PW91 gives In2GaAlO6 (R3) a calculated band gap of 1.86 eV.

DFT-PBEsol predicts that WMoGe2Si2 (P4/mmm, tetragonal) has a volume of 14.1 Å³ per atom.

HSE03 gives Sr2ZrSnO6 (I4/m, tetragonal) a calculated smallest direct gap of 5.283 eV.

DFT-PBE gives ZrTiNbN3 (Imm2, orthorhombic) (-0.75% uniaxial strain along [100]) a longest distance from Ti to its first shell of neighbours of 2.218 Å and a mean transverse strain of 0.197 %.

PET-MAD-S 1.6+D3(BJ) (machine-learned potential) predicts that In5AlAs6 (P3m1) (-0.75% biaxial strain in the (0001) plane) has a volume of 26.7 Å³ per atom.

DFT-r2SCAN gives Cd2FeNiO5 (Ima2, orthorhombic) a magnetic moment of 0.43 μB per atom.

PET-MAD-S 1.6 (machine-learned potential) gives RhPt (R-3m, rhombohedral) (+1.6% biaxial strain in the (0001) plane, other dimensions held) an energy relative to the unstrained cell of 11.98 meV/atom and a mean in-plane stress, positive in tension of 7.963 GPa.

DFT (LDA) gives KMgBi (P4/nmm, tetragonal) a formation energy of -0.57 eV per atom.

PET-OMat-S (machine-learned potential) predicts that Ni5Zn2Al3 (P4/mmm, tetragonal) has a lowest optical phonon at the zone centre (negative if imaginary) of 87.14 cm⁻¹.

PET-MAD-S 1.6 (machine-learned potential) predicts that zinc-blende AlP (F-43m) has a volume of 20.5 Å³ per atom.

PBE+D3(BJ) predicts that bayerite H3AlO3 (P21/c, monoclinic) (-2% biaxial strain in the (100) plane) has a longest distance from O to its first shell of neighbours of 0.991 Å and a strain normal to the (100) plane of 0.210 %.

DFT-PBE predicts that rock-salt ZrN (Fm-3m) (-1.6% uniaxial strain along [001]) has a density of states within about 0.2 eV of the Fermi level of 0.330 states/eV per atom, a mean Fermi velocity of 10.14 10⁵ m/s, an energy relative to the unstrained cell of 5.165 meV/atom and a uniaxial stress, positive in tension of -8.398 GPa.

DFT-r2SCAN gives Fe2Ni (I4/mmm, tetragonal) a volume of 11.4 Å³ per atom.

LAK predicts that ZrNb2MoN4 (P2/m, monoclinic) (on the lattice of TiNb2MoN4) has a density of states within about 0.2 eV of the Fermi level of 0.251 states/eV per atom.

PBE+D3(BJ) gives MoSSe (P-3m1, trigonal) (+1.5% uniaxial strain along [0001]) (remark: without LO-TO splitting) a highest zone-center phonon of 439 cm⁻¹. Experimentally, MoSSe (Janus 2H-type monolayer, P3m1) has a highest zone-centre phonon of 441 cm⁻¹ (monolayer, 298 K, Raman).

DFT-PBEsol predicts that ZrHfO4 (P-4m2, tetragonal) (-1% biaxial strain in the (001) plane) has a lattice constant a of 3.533 Å, a lattice constant c of 5.177 Å, a density of 8.572 g/cm³, a mean distance to the nearest neighbour of 2.057 Å, a shortest distance from O to its first shell of neighbours of 2.052 Å and a longest distance from O to its first shell of neighbours of 2.063 Å.

rigid-ion Morse (force field) gives Mg3Zn2O5 (R-3m, rhombohedral) a bulk modulus of 177 GPa.

PW91 predicts that NbWO4 (Cmmm) (remark: doubtful: it includes the strain energy of another functional's geometry) has a formation energy of -2.28 eV per atom.

RPBE gives BeGeF4 (Pnma, orthorhombic) a calculated band gap of 5.37 eV.

DFT-PBE predicts that beta-TaNO (P21/c) (-1.2% uniaxial strain along [001]) has a volume of 10.8 Å³ per atom. Measurements on unstrained TaNO (P21/c) find a volume of 10.76 Å³/atom (diffraction).

DFT-PBE gives Mg3SbBi (P3m1, trigonal) (+1.6% biaxial strain in the (0001) plane, other dimensions held) an energy relative to the unstrained cell of 4.466 meV/atom and a mean in-plane stress, positive in tension of 1.492 GPa.

DFT-r2SCAN gives In2MnF4 (I4/mmm, tetragonal) a magnetic moment of 0.71 μB per atom.

DFT-PBEsol predicts that Mn3NiN (P4/mmm, tetragonal) has a formation energy of -0.13 eV per atom.

PET-OMat-S (machine-learned potential) gives LiLaBi2 (P4/nmm, tetragonal) (+1.5% uniaxial strain along [110]) a volume of 28.8 Å³ per atom.